Calculated properties

Compound  Symmetry  System  Theory  Result  experimental value
GaAlN2  P3m1, No. 156  oxygen atom occupying a nitrogen lattice site (O_N) (next to 4 Al), 6.25% O doping  GGA-PBE  calculated largest energy gap near the Fermi level 2.437 eV; calculated occupied-unoccupied gap 0.000 eV  -
CsSbP2O8  P-3, No. 147  -  GGA-PBEsol  calculated largest energy gap near the Fermi level 3.172 eV; calculated occupied-unoccupied gap 3.172 eV  -
In4Se3S  P3m1  neutral Se vacancy (site 2 of 3), 32-atom cell  PBE+D3(BJ)  calculated largest energy gap near the Fermi level 0.410 eV; calculated occupied-unoccupied gap 0.410 eV  -
Mg2SnGeO6  R3  neutral Sn-on-Mg antisite (site 2 of 2), 40-atom cell  DFT-LDA  calculated largest energy gap near the Fermi level 2.153 eV; calculated occupied-unoccupied gap 1.197 eV  -
YNbO4  P2/c, No. 13  neutral niobium monovacancy (V_Nb), 24-atom supercell  HSEsol  calculated largest energy gap near the Fermi level 1.574 eV; calculated occupied-unoccupied gap 0.144 eV; total spin moment ms of the cell 5 μ_B; largest local magnetic moment (spin contribution) 0.820 μ_B  YNbO4 (C2/c): optical gap 4.4 eV (at an unstated temperature, from Tauc plots of transmittance, on a single crystal)
ZnHgSeTe  R3m  neutral Hg interstitial, 28-atom cell  revPBE+D3(BJ)  calculated largest energy gap near the Fermi level 0.777 eV; calculated occupied-unoccupied gap 0.777 eV  -
Pb6Zr3Ti3O16Cl2  Cm, No. 8  middle impurity pair  r2SCAN meta-GGA  calculated largest energy gap near the Fermi level 2.500 eV; calculated occupied-unoccupied gap 0.059 eV  -
TiSiO4  C2, No. 5  nitrogen atom occupying an oxygen lattice site (N_O) (site 5 of 5), 12.5% N doping  HSE06 hybrid DFT  calculated largest energy gap near the Fermi level 2.162 eV; calculated occupied-unoccupied gap 1.437 eV; total spin moment ms of the cell 1 μ_B; largest local magnetic moment (spin contribution) 0.576 μ_B  -